First-principles data

CuMnFe4O8 [F-43m]
functional: HSE06
remark: doubtful
maximum site-projected spin moment: 4.554 Bohr magnetons

Sr2MnO3Cl [P4/nmm], (100)-oriented surface, 9.6 Å film
functional: HISS
maximum site-projected spin moment: 3.524 Bohr magnetons

Fe4Pd2Pt3 [Fmm2]
functional: MS1
remark: doubtful: the cells may differ in a second way, such as a distortion that only some of them made, so their differences needn't come from the stated change
maximum site-projected spin moment: 3.204 Bohr magnetons

Sr2Mn2SnO8 [C2/m], (110)-oriented surface, 10.4 Å film
functional: PBEsol
maximum site-projected spin moment: 2.495 Bohr magnetons

Ga2MnWO8 [Cmmm], (010)-oriented surface, 10.0 Å film
functional: HSEsol
maximum site-projected spin moment: 2.784 Bohr magnetons

BaVF6 [R-3m]
functional: r2SCAN+rVV10
maximum site-projected spin moment: 0.836 Bohr magnetons

MoInO4 [Cmmm], (010) surface, 10.2 Å film
functional: GAM
maximum site-projected spin moment: 0.977 Bohr magnetons

K2MnGeF6 [R-3], aluminum-for-germanium substitution (AlGe), 1 in 4
functional: r²SCAN
maximum site-projected spin moment: 4.398 Bohr magnetons

Pb2FeBiO6 [C2/m], (010)-oriented surface, 8.5 Å film
functional: r²SCAN
remark: not the ground state
maximum site-projected spin moment: 3.985 Bohr magnetons

InSnCrF6 [P3], sheet, 1 layer
functional: r2SCAN+rVV10
remark: doubtful
maximum site-projected spin moment: 2.860 Bohr magnetons

RbVBr3 [P6_3/mmc], (10-10)-oriented surface, 12.7 Å film
functional: PBEsol
maximum site-projected spin moment: 2.469 Bohr magnetons

NaAgC2N2 [R-3m], Cd substituting for Ag, 1 in 4
functional: MN15-L
maximum site-projected spin moment: 0.057 Bohr magnetons

Ir2CoNi [I4/mmm], zinc-for-cobalt substitution (ZnCo), 20% Zn
functional: HISS
maximum site-projected spin moment: 2.329 Bohr magnetons

GdZnAsO [P4/nmm], (100)-oriented surface, 7.9 Å film
functional: LDA+U
maximum site-projected spin moment: 6.866 Bohr magnetons

BaSr2Fe2O6 [I4/mmm], (101) surface, 11.3 Å film
functional: HSE06
remark: not the ground state
maximum site-projected spin moment: 3.995 Bohr magnetons

RbKFe2Se4 [C2]
functional: HLE17
maximum site-projected spin moment: 3.407 Bohr magnetons

Mg7NiO8 [P4/mmm]
functional: BLYP+U
maximum site-projected spin moment: 1.728 Bohr magnetons

wurtz-stannite MgCu2SiS4, hafnium-for-copper substitution (HfCu), 1 in 8
functional: TM
remark: doubtful: differences from other cells or methods may come from unequal k-meshes, smearings or other settings
maximum site-projected spin moment: 0.408 Bohr magnetons

ZnReF6 [R-3], (11-20)-oriented surface, 7.8 Å film
functional: HISS
maximum site-projected spin moment: 1.841 Bohr magnetons

Rb3MnH5 [I4/mcm]
functional: LDA
remark: not the ground state
maximum site-projected spin moment: 4.644 Bohr magnetons

Rb2NiCl5 [I4mm], (100)-oriented surface, 10.5 Å film
functional: LDA
maximum site-projected spin moment: 0.644 Bohr magnetons

VO [R-3m], (11-20)-oriented surface, 5.3 Å film
functional: r²SCAN
remark: doubtful
maximum site-projected spin moment: 1.906 Bohr magnetons

double perovskite Ca2CoTeO6
functional: PBEsol+SOC
maximum site-projected spin moment: 2.548 Bohr magnetons
largest absolute orbital contribution to an atom's magnetic moment: 0.175 Bohr magnetons
experiment: ordered moment = 2.37 μB (for Co, at 2.2 K, by neutron diffraction, on a powder)

BaNi2P2O8 [R-3]
functional: GAM
maximum site-projected spin moment: 1.570 Bohr magnetons
experiment: ordered moment = 2 μB (for Ni, 4.2 K, neutron diffraction)

Sr3HfFe2O9 [P-3m1], Mn substituting for Fe, 1 in 6
functional: r²SCAN
remark: doubtful: the cells may differ in a second way, such as a distortion that only some of them made, so their differences needn't come from the stated change
maximum site-projected spin moment: 3.594 Bohr magnetons

CaV2O5 [Pmmn]
functional: SOGGA
remark: not the ground state
maximum site-projected spin moment: 0.967 Bohr magnetons

Np2Pd2In [P4/mbm], cadmium-for-indium substitution (CdIn), 1 in 6
functional: rVV10
remark: not the ground state
maximum site-projected spin moment: 3.416 Bohr magnetons

Ba2CuP2O8, (001) film, about 13 Å thick, with Se for the outermost O
functional: PBEsol
maximum site-projected spin moment: 0.423 Bohr magnetons

FeBi2SnO6 [P2_1/c], (010)-oriented surface, 6.0 Å film
functional: HSE06
maximum site-projected spin moment: 3.501 Bohr magnetons

Rb2NaCrF6 [Fm-3m]
functional: HISS
maximum site-projected spin moment: 2.593 Bohr magnetons

Ba2TbSbO6 [Fm-3m]
functional: PBEsol
maximum site-projected spin moment: 5.787 Bohr magnetons

Ba2CuGe2O7 [P-421m], (100) surface, 4.2 Å film
functional: r2SCAN+rVV10
maximum site-projected spin moment: 0.604 Bohr magnetons